Simulation summary

With PET-OMat-S (machine-learned potential), we obtain for orthorhombic SrNi₂ZnF₈(010) (space group Cmmm) (10.5 Å thick) an E_surf of 0.40 J/m².
Calculations on the Ir_Nb⁰ defect in tetragonal NbIr₂Rh (space group P4/mmm) (32 atoms per supercell, pure elements as reference) with r2SCAN yield an energy of formation of 3.56 eV.
With PBEsol, we obtain for orthorhombic BeCdSe₂(100) (space group Pmn2₁) (9.7 Å thick) a theoretical band-gap energy of 2.05 eV.
Calculations on the Laᵢ⁰ defect in orthorhombic La₃Pt₂Cu₂Ge₄ (space group Immm) (simulation box of 33 atoms) with r2SCAN yield a mean density of states in a window of roughly ±0.4 eV centred on EF of 0.496 states/eV per atom.
With rVV10, we obtain for SrIr2Ge2 (space group I4/mmm) a mean density of states in a window of roughly ±0.2 eV centred on EF of 0.263 states/eV per atom.
Calculations on monoclinic RbCuO₂(100) (space group C2/c) (12.7 Å thick) with HSE06 yield an IP of 5.69 eV.
Calculations on a 2D slab of monoclinic Hf₃ZrS₂Se₆ (space group Pm) (1 layer thick) with HSE06+D3 yield a cleavage energy Ecl of 0.24 J/m².
Calculations on the v_Mo⁰ defect (site 1 of 3) in trigonal TaMo₃S₇Te (space group P3m1) (simulation box of 36 atoms) with HSE06 yield a mean density of states in a window of roughly ±0.4 eV centred on EF of 0.252 states/eV per atom.
Calculations on tetragonal SrPt₂GaGe (space group P4/nmm) with PBEsol yield an E_form of -0.84 eV/atom.
Calculations on HgZn5S3Te3 (space group P3m1) with r2SCAN yield a cell length a of 4.106 angstrom and a length of lattice vector c of 20.51 angstrom.
As measured, Lu2Ge2O7 (P41212) has a volume of 12.57 Å³/atom (diffraction). Calculations on pyrochlore lutetium pyrogermanate (space group Fd-3m) with PBEsol yield a mean atomic volume of 10.8 Å³ per atom.
With r2SCAN, we obtain for tetragonal Ag₅Ga₄(100) (space group I4/mmm) (9.9 Å thick) (remark: doubtful) a mean density of states in a window of roughly ±0.2 eV centred on EF of 0.275 states/eV per atom.
Calculations on orthorhombic Mg₂Ti₃In (space group Amm2) with vdW-DF (remark: doubtful: it includes the strain energy of another functional's geometry) yield a mixing enthalpy with respect to Amm2 Ti₅In and Amm2 Mg₅In of 119.8 meV atom⁻¹.
With MACE-MPA-0 (machine-learned potential), we obtain for tetragonal BaSrCa₂Sb₂O(100) (space group I4mm) (7.2 Å thick) an E_surf of 0.77 J/m².
With vdW-DF2, we obtain for the Cd_Ga defect in rhombohedral NiGaF₆ (space group R-3) (1 out of 4) (remark: doubtful: it includes the strain energy of another functional's geometry) a ΔE_sub of 2.74 eV.
With vdW-DF-cx, we obtain for Pd4In3Al (space group R3) a mean density of states in a window of roughly ±0.4 eV centred on EF of 0.297 states/eV per atom.
With r2SCAN, we obtain for rhombohedral ferric selenide (space group R-3c) a mean atomic volume of 16.2 Å³ per atom.
Calculations on the Si_Zn defect in LiNbO3-type zinc metatitanate (1 out of 8) with PBEsol yield a theoretical energy separation between the highest filled and lowest empty states of 0.000 eV.
With PET-OMat-S (machine-learned potential), we obtain for PtZnCo7 (space group Imm2) an E_form of -0.02 eV/atom.
With mBEEF, we obtain for P substituting for Se (site 2 of 6) in MgCd2Se3 (space group Cm) (1 in 12) (remark: doubtful: it includes the strain energy of another functional's geometry) a ΔE_sub of 2.45 eV.
Calculations on a neutral Nb vacancy in Nb3C2 (space group R-3c) (40-atom cell, C-rich) with MACE-MPA-0 (machine-learned potential) yield an energy of formation of 3.31 eV.
With PBEsol, we obtain for tetragonal Zr₃ZnIn₂ (space group P4/mmm) a frequency of the lowest Γ-point optical mode (negative values denote imaginary frequencies) of 75.39 cm⁻¹.
Calculations on GaB3P4 (space group Amm2) with PET-MAD-S 1.6 (machine-learned potential) yield an isotropic shear modulus μ (Hill approximation) of 81.85 GPa, a Young's modulus (Voigt–Reuss–Hill average) of 202.6 GPa, a frequency of the highest optical mode at Γ in the computed cell of 788.0 cm⁻¹, a mixing enthalpy with respect to P42/mnm GaP and P42/mnm BP of 189.5 meV atom⁻¹, a Poisson's ratio (Voigt–Reuss–Hill average) of 0.237 and a calculated Vickers hardness (empirical relation) of 12.36 GPa.
With PBEsol, we obtain for the v_Sb⁰ defect in hexagonal Ti₁₀Al₃Sb₃ (space group P-62m) (32 atoms per supercell, pure elements as reference) an energy of formation of 4.05 eV.